First-principles data

SevenNet-l3i5+D3(BJ) (machine-learned potential) run on orthorhombic Sr2HfSe4 (Pbam) (remark: without LO-TO splitting) finished: highest optical phonon frequency at Γ = 202 1/cm
r2SCAN run on tetragonal AlAs (aluminum arsenide) (P42/mnm) finished: elastic constant C33 = 146.7 GPa, elastic constant C44 = 34.30 GPa, Poisson's ratio νH in the Hill approximation = 0.349, empirical-model Hv = 3.538 GPa; vs experimental value: AlAs (F-43m): Knoop hardness 5 GPa; AlAs (zincblende, F-43m): Poisson's ratio 0.3
r2SCAN run on hexagonal RhIn (P63/mmc) finished: theoretical density = 9.505 g/cm³, ⟨dNN⟩ = 2.670 Å, lattice parameter a = 3.739 Å, length of lattice vector c = 6.284 Å, mean bond length between the Rh site and its 8 nearest neighbours = 2.788 Å
PET-OMat-S (machine-learned potential) run on rhombohedral Ta2NbWC3 (R3m) (remark: without LO-TO splitting) finished: highest optical phonon frequency at Γ = 657 1/cm
PET-OMAD-S (machine-learned potential) run on tetragonal AlB3N4 (P-4m2), at 3 GPa finished: isotropic average of the lattice thermal conductivity tensor at 300 K = 199.0 W m-1 K-1, basal-plane (⊥ c) lattice thermal conductivity at T = 300 K = 234.8 W m-1 K-1, c-axis lattice thermal conductivity at 300 K = 127.4 W m-1 K-1, mean phonon thermal conductivity κph at 300 K, excluding phonon-isotope scattering = 219.8 W m-1 K-1
HSE06 run on monoclinic Ti2H (C2/m) finished: calculated band gap = 0.00 eV
r2SCAN+D3(BJ) run on rhombohedral MgVI4 (R-3m), uniaxial strain ε = +1.2% along [11-20] finished: largest local spin magnetic moment μ_spin = 2.824 μ_B, E(ε) − E(0) = 0.742 meV/atom, tension-positive uniaxial stress = 0.590 GPa
r2SCAN run on orthorhombic YMgAl (Imma) finished: electron-phonon coupling parameter = 0.342, electronic mean free path at T = 300 K = 6.375 nm